{"compound": "Zn2Ni5Fe3", "space_group": "P4/mmm", "system": "+1.5% equibiaxial strain in (001)", "method": "DFT (PBE)", "computed band gap E_g [eV]": 0.00}
{"compound": "Bi2Te3 (bismuth telluride)", "space_group": "Pnma", "method": "r²SCAN+rVV10", "computed band gap E_g [eV]": 0.71, "experiment": "Bi2Te3 (R-3m): band gap 0.13 eV (298 K)"}
{"compound": "CaYPS", "space_group": "P4/mmm", "system": "-2.4% biaxial strain in the (100) plane", "method": "DFT-LDA", "computed band gap E_g [eV]": 0.00}
{"compound": "bismutocolumbite (bismuth niobate)", "method": "DFT (PBE)", "computed band gap E_g [eV]": 3.09, "experiment": "optical gap 3.08 eV (at an unstated temperature, by diffuse reflectance, on a polycrystal)"}
{"compound": "SnSSe", "system": "two-dimensional (2D) nanosheet", "method": "HSE06 hybrid DFT", "computed band gap E_g [eV]": 1.70}
{"compound": "ZrAl2", "space_group": "Fddd", "method": "DFT-LDA", "computed band gap E_g [eV]": 0.00, "experiment": "ZrAl2 (P63/mmc): band gap 0 eV (a metal, no gap)"}
{"compound": "ordered In4Ge0.5Si0.5O8", "space_group": "P-1", "system": "P = 6 GPa", "method": "PBE0@PBE", "computed band gap E_g [eV]": 3.60}
{"compound": "MnB2 (manganese diboride)", "space_group": "P6/mmm", "system": "+0.8% equibiaxial strain in (0001)", "method": "DFT-LDA", "computed band gap E_g [eV]": 0.00, "experiment": "unstrained MnB2 (P6/mmm): band gap 0 eV (a metal, no gap)"}
{"compound": "WZ indium phosphide", "method": "r²SCAN+D3(BJ)", "computed band gap E_g [eV]": 1.17, "experiment": "InP (P63mc): band gap 1.42 eV (nanostructure, 300 K, photoluminescence)"}
{"compound": "BaHfS3", "space_group": "Pm-3m", "method": "B3LYP", "computed band gap E_g [eV]": 1.87}
{"compound": "ordered NiS0.5Te0.5", "space_group": "R3m", "system": "under biaxial strain of -3.6% in the (0001) plane, other dimensions fixed", "method": "DFT-LDA", "computed band gap E_g [eV]": 0.00}
{"compound": "WSnO5", "space_group": "Pm", "method": "HSE06 hybrid DFT", "computed band gap E_g [eV]": 1.79}
{"compound": "ordered W0.5Mo0.5SSe", "space_group": "P-6m2", "system": "under uniaxial strain of +1% in the [1-100] direction, other dimensions fixed", "method": "r²SCAN+rVV10", "computed band gap E_g [eV]": 0.56, "experiment": "W0.5Mo0.5SSe (alloy, P63/mmc): optical gap 1.74 eV (nanostructure, UV-Vis absorbance)"}
{"compound": "1T-iridium ditelluride", "system": "-0.75% equibiaxial strain in (11-20)", "method": "rev-vdW-DF2", "computed band gap E_g [eV]": 0.00, "experiment": "unstrained IrTe2 (C2/m): band gap 0 eV (a metal, no gap)"}
{"compound": "Sc2TaNbN4", "space_group": "P3m1", "system": "at 7.5 GPa", "method": "DFT (PBE)", "computed band gap E_g [eV]": 0.00}
{"compound": "Be3Cd3SSe5", "space_group": "P3m1", "method": "HSEsol", "computed band gap E_g [eV]": 1.75}